First-principles data

DFT (r2SCAN) run on trigonal KNaSnF6 (#149) finished: mean atomic volume = 17.3 Å^3/atom [lab value: KNaSnF6 (Pna21): volume 15.98 Å³/atom (diffraction)]
DFT-PBEsol run on Sc3Ga2N5 (R-3m) finished: calculated band gap E_g = 0.87 eV
r²SCAN+rVV10 run on rhombohedral cadmium metastannate (#161) finished: electron effective mass = 0.19 m0
DFT-PBEsol run on orthorhombic AlBNP (#26) finished: shear modulus (VRH average) = 84.79 GPa, polycrystalline Young's modulus (Hill) = 217.8 GPa, VRH Poisson's ratio = 0.284, longitudinal acoustic velocity (polycrystalline average) = 9.712 km/s, polycrystalline shear wave velocity = 5.331 km/s
PET-OMat-S (machine-learned potential) run on orthorhombic Mo2RuNi (#25) (remark: without LO-TO splitting) finished: ω_max(Γ) = 220 cm⁻¹
DFT (r2SCAN) run on ecandrewsite (zinc metatitanate) finished: lowest optical-branch frequency at the BZ center (negative for an imaginary mode) = 138.1 cm⁻¹, directionally averaged lattice thermal conductivity κ_L at 300 K = 6.480 W/(m K), in-plane (⊥ c) lattice thermal conductivity at 300 K = 6.842 W/(m K), c-axis phonon thermal conductivity κ_ph at T = 300 K = 5.757 W/(m K), Tr(κ_L)/3 at 300 K with zero isotopic mass variance = 6.538 W/(m K)
vdW-DF3-opt2 run on CaSnS2 (P4/nmm), started as P21/m finished: enthalpy of formation = -1.44 eV atom⁻¹
hybrid DFT (HSE06) run on Hg4MgS4Te (Imm2) finished: electron effective mass = 0.06 m0
RS-DDH run on trigonal Mg3Cd3Se2Te4 (#156), +1% (0001) biaxial strain, out-of-plane dimension fixed finished: calculated minimum direct energy gap = 1.954 eV
DFT-PBEsol run on tetragonal HfVAl (#129), cell parameters taken from HfVGa finished: near-Fermi-level density of states (DOS, window half-width ≈ 0.2 eV) = 0.892 states/eV per atom, orientationally averaged unscreened plasma frequency = 4.287 eV, Drude plasma frequency for light polarized in the basal plane = 4.637 eV, c-axis Drude plasma frequency = 3.484 eV, direction-averaged ρλ = 10.14 10⁻¹⁶ Ω m², in-plane ρλ product = 8.476 10⁻¹⁶ Ω m²
optPBE-vdW run on zinc blende aluminum monophosphide (#216), biaxially strained by -3% in the (111) plane finished: mean atomic volume = 20.0 Å^3/atom
vdW-DF2 run on rhombohedral Hg5S4Te (#160) finished: enthalpy of formation = 0.00 eV atom⁻¹
MACE-MPA-0 (machine-learned potential) run on orthorhombic strontium hafnium oxide (#63), biaxially strained by +1.5% in the (010) plane finished: strain energy per atom = 5.601 meV per atom, mean in-plane stress σ_∥ (positive = tensile) = 4.279 GPa
DFT (r2SCAN) run on rhombohedral In2Al5As4P3 (#160) finished: electron effective mass = 0.35 m0
vdW-DF3-opt1 run on Pb2SnBr6 (R-3m) finished: enthalpy of formation = -1.10 eV atom⁻¹
PET-OMat-S (machine-learned potential) run on orthorhombic ScCoIr2B2 (#66) finished: mean atomic volume = 12.2 Å^3/atom